- W5Nb4 [P-3m1]: LDA mean atomic volume 16.0 Å³ per atom
- MoW2H3 [Cmcm]: PBEsol mean atomic volume 8.7 Å³ per atom
- Cu4CaBaSi4N2 [Cmmm]: LAK (remark: doubtful: it includes the strain energy of another functional's geometry) energy relative to the composition-weighted average of CaCu2Si2N and BaCu2Si2N in their I4/mmm forms 23.93 meV per atom
- Cd2Ba2As2O [I4/mmm]: PBEsol lowest optical-branch frequency at the BZ center (negative for an imaginary mode) 38.43 cm-1
- Ga5N2As3 [R3m], at 9 GPa: MACE-MPA-0 (machine-learned potential) lowest optical-branch frequency at the BZ center (negative for an imaginary mode) 35.24 cm-1
- VCu2LiSe4 [P-42m]: PBEsol (remark: doubtful) relative permittivity ε_r (electronic contribution, averaged over directions) 6.654, n_∞ (orientational average) 2.579
- La3P2Se [Immm]: r2SCAN mean atomic volume 28.1 Å³ per atom
- TiZnIn2 [P4/mmm]: r2SCAN density ρ 7.678 g/cm³, average nearest-neighbor distance 2.959 angstrom, lattice constant a 4.237 angstrom, c lattice constant 4.131 angstrom, average nearest-neighbor distance at the 12-coordinate Ti site 2.971 angstrom
- ScOF (scandium oxide fluoride) [F-43m]: B1WC mean atomic volume 10.5 Å³ per atom; vs measured: ScOF (P21/c): volume 11.46 Å³/atom (diffraction)
- SnAg4Sb [P4/mmm], +1.5% biaxial strain in the (110) plane, other dimensions held: OFR2 DOS within ~0.2 eV of E_F 0.348 states/eV per atom, strain-induced change in total energy 4.968 meV per atom, avg. in-plane stress (+ = tension) 2.664 GPa
- SnZnLi2S4 [I-42m]: LDA (remark: without LO-TO splitting) highest-frequency Γ mode without LO–TO splitting 410 cm-1
- PbFeRuZr [F-43m]: HSE06 E_f 0.00 eV/atom